Simulation summary

[LDA] Mg5S4Se (100) [I4/mmm, tetragonal], thickness t = 3.7 Å: E_surf = 0.80 J m⁻²
[HSE06] Rb2Al2Se3S [P1, triclinic]: formation energy per atom = -1.33 eV atom⁻¹
[HSE06] NiC2N2S2 [C2/m, monoclinic], neutral nitrogen-on-sulfur antisite (N_S), 42-atom host supercell: theoretical largest energy gap near the Fermi level = 1.596 eV, theoretical HOMO-LUMO gap = 1.102 eV, total spin moment m_s of the cell = 11 μ_B, largest local magnetic moment (spin contribution) = 1.616 μ_B [experiment: undoped NiC2N2S2 (C2/m): band gap = 2.5 eV (powder, diffuse reflectance)]
[r2SCAN+rVV10] FeSi-type CoSi, aluminum atom occupying a cobalt lattice site (Al_Co), Al doping level: 6.25%: theoretical HOMO-LUMO gap = 0.000 eV
[MS2] Ge2SeTe [Pmc21], sheet, 2 layers (remark: doubtful): IP = 4.25 eV
[GGA-PBEsol] Mg4Au2In (10-11) [R-3m, rhombohedral], thickness t = 11.9 Å: D(E) averaged from about 0.2 eV below to about 0.2 eV above E_F = 0.434 states/eV per atom
[r2SCAN+SOC] Y2Pt2Sn (100) [P4/mbm, tetragonal], thickness t = 7.6 Å: E_surf = 1.47 J m⁻²
[GGA-PBEsol] B2AlIn5Sb4As4 [Imm2, orthorhombic]: mean atomic volume = 26.1 Å3/atom
[GGA-PBEsol] CoAuSn4 [P4/mmm, tetragonal]: elastic constant C33 = 127.4 GPa, elastic constant C44 = 18.84 GPa, ν (Hill average) = 0.373, longitudinal sound velocity v_l (polycrystalline) = 3.628 km/s, polycrystalline shear wave velocity = 1.635 km/s, Debye temperature from elastic constants = 196.4 K
[GGA-PBEsol] Cu2CrS4, neutral copper vacancy (V_Cu) in a sheet, 28-atom host supercell: electron affinity = 5.45 eV
[r²SCAN] Ti2NbIn (110) [P4/mmm, tetragonal], thickness t = 9.4 Å: theoretical electronic band gap = 0.00 eV
[PET-OMat-S (machine-learned potential)] Nb4Rh [R-3m, rhombohedral] (remark: without LO-TO splitting): highest Γ-point phonon frequency = 220 cm^-1